First-principles data

We ran r2SCAN+SOC on orthorhombic C16 Hf4 Nb11 Sc1 (space group Immm) and found that its mean density of states in a window of roughly ±0.4 eV centred on EF is 0.301 states/eV per atom. When the (010) surface of Ga2PAs (space group P21/m) (13.7 Å film) is calculated with HSE12, the calculated bandgap energy is 1.3 eV. When bulk Ga2PAs (alloy, F-43m) is measured, the band gap is 2.0 eV (300 K). We ran HSE06 on Pu4S3OF4 (space group I-42m) and found that its net magnetization is 1.7 μB per atom. When Se(Te)^× in orthorhombic Se3 Ta1 Te1 W1 (space group Imm2) (supercell of 24 atoms) is calculated with HSE03, the mean density of states in a window of roughly ±0.4 eV centred on EF is 0.354 states/eV per atom. We ran r2SCAN on a (100)-oriented orthorhombic As3 Cu1 Ge2 surface (space group Imm2) (7.9 Å thin film) and found that its work function is 4.9 eV. We ran PBEsol on a (11-20)-oriented trigonal B1 Ga1 P2 surface (space group P3m1) (3.5 Å thin film) and found that its IP is 5.6 eV. When a (10-10)-cut slab of Ge1 Mn2 (≈14 Å thick, Mn → Fe substitution at the outermost Mn sites) is calculated with PBEsol, the work function is 4.8 eV. We ran HSE06 on the (101) surface of CoIn2 (space group I4/mcm) (10.5 Å film) (remark: doubtful) and found that its mean density of states in a window of roughly ±0.2 eV centred on EF is 0.364 states/eV per atom. When a (100)-oriented orthorhombic Al1 In1 Si2 Sr3 surface (space group Imm2) (8.5 Å thin film) is calculated with PBEsol, the γ_surf is 0.9 J/m2. When monoclinic Ca1 Pb4 Se3 Te2 (space group Cm) is calculated with SG4 (remark: doubtful: it includes the strain energy of another functional's geometry), the E_mix (ref. CaPb4Te5 and CaPb4Se5, both I4/m) is 21.15 meV per atom. When S(Br) in a sheet of Br2 Se1 Sr2 (site fraction 1/14) is calculated with r2SCAN+D3(BJ) (remark: doubtful), the IP is 6.9 eV. When V(Te)^× (3-fold site) in monoclinic Rb2 Te5 (space group C2/m) (supercell of 28 atoms) is calculated with r2SCAN, the avg. 1NN radial relaxation around the defect (+ outward, − inward) is -0.117 Å and the largest atomic shift in the host crystal is 0.500 Å. When a (100)-oriented layered antiperovskite Na4OI2 surface (9.3 Å thin film) is calculated with HSE06, the IP is 5.3 eV. We ran r2SCAN+D4 on an ultrathin sheet of rhombohedral O2 Sr1 Tl2 (space group R-3m) (layer number N = 1) and found that its ΔHf is -1.6 eV atom⁻¹. When monoclinic Cd3 S2 Te4 Zn3 (space group Pm) is calculated with PET-OMAD-S (machine-learned potential), the bulk modulus B0 is 49 GPa. When the (100) surface of NbCoAl (space group Pnma) (12.1 Å film) is calculated with r2SCAN+rVV10, the mean density of states in a window of roughly ±0.2 eV centred on EF is 0.848 states/eV per atom. When Sc(Ni)^× in tetragonal Ni2 P2 Sc1 (space group I4/mmm) (supercell size: 25 atoms, reference: pure elements) is calculated with SevenNet-l3i5 (machine-learned potential), the energy of formation is 0.7 eV. When monoclinic Al5 Ni4 Ru1 (space group C2/m) is calculated with HSE06, the calculated bandgap energy is 0.0 eV. When the (111) surface of Mg6Bi2N (space group Fm-3m) (5.2 Å film) is calculated with PBEsol, the mean density of states in a window of roughly ±0.2 eV centred on EF is 0.519 states/eV per atom. We ran MACE-MPA-0 (machine-learned potential) on AlGaPAs (space group I-4m2) and found that its Hill-averaged shear modulus GH is 42.01 GPa, its polycrystalline Young's modulus (Hill) is 108.8 GPa, its Poisson's ratio (Voigt–Reuss–Hill average) is 0.295, its polycrystalline longitudinal sound velocity is 5.502 km s⁻¹, its transverse elastic wave velocity in the polycrystal is 2.964 km s⁻¹ and its Debye temperature from elastic constants is 378.8 K. We ran r2SCAN on cubic Co4 Hf1 Sc1 (space group F-43m) and found that its mean density of states in a window of roughly ±0.4 eV centred on EF is 1.227 states/eV per atom. When tetragonal Hf1 Mo1 N1 (space group P4/nmm) is calculated with vdW-DF-cx, the mean density of states in a window of roughly ±0.4 eV centred on EF is 0.415 states/eV per atom. When hexagonal Ba3 Bi2 Li3 Sb1 (space group P-62m) is calculated with DD-RSH-CAM, the calculated bandgap energy is 1.0 eV. We ran HSE06 on a (11-20)-cut slab of As2 Pt1 Y2 (thickness ≈ 8 Å, indices referred to the ordered cell) (remark: doubtful: this k-mesh is coarse for a metal) and found that its IP is 4.0 eV. When Mg2C3 (space group Pnnm) is calculated with HSE06, the calculated largest spacing between adjacent energy levels near the Fermi level is 2.442 eV and the calculated gap between the highest occupied and lowest unoccupied levels is 2.442 eV. We ran PBEsol on a (10-10)-cut slab of Al3 Rh1 Sc3 Sn2 (about 12 Å thick, orientation given in the ordered crystal's axes, with lutetium in place of the outermost scandium) and found that its mean density of states in a window of roughly ±0.2 eV centred on EF is 0.532 states/eV per atom. We ran sX-LDA on Cd(Si) in pyrite-type SiN2 (site fraction 1/16) and found that its calculated largest spacing between adjacent energy levels near the Fermi level is 4.512 eV, its calculated gap between the highest occupied and lowest unoccupied levels is 1.184 eV, its total spin moment ms of the cell is 2 μ_B and its maximum local spin moment is 0.253 μ_B. We ran PBEsol on the (11-20) surface of CaCu3 (space group R-3m) (6.2 Å film) and found that its work function is 4.0 eV. When V(Sc)^× (7-fold site) in orthorhombic Ge4 Sc3 (space group Cmcm) (supercell of 42 atoms) is calculated with r2SCAN, the mean density of states in a window of roughly ±0.4 eV centred on EF is 0.399 states/eV per atom. When tetragonal Ba2 Pb6 S3 Se5 (space group I4/mmm) is calculated with vdW-DF2 (remark: doubtful: it includes the strain energy of another functional's geometry), the ΔHf is -1.0 eV atom⁻¹. We ran LDA on Co substituting for Ir in Zr3Ir (space group C2) (1 in 8) (remark: doubtful: it includes the strain energy of another functional's geometry) and found that its energy of substitution is 1.3 eV. We ran r2SCAN on orthorhombic Fe1 La2 Ru1 Si4 (space group Amm2) and found that its lowest optical phonon frequency at Γ (imaginary shown as negative) is 104.5 cm^-1.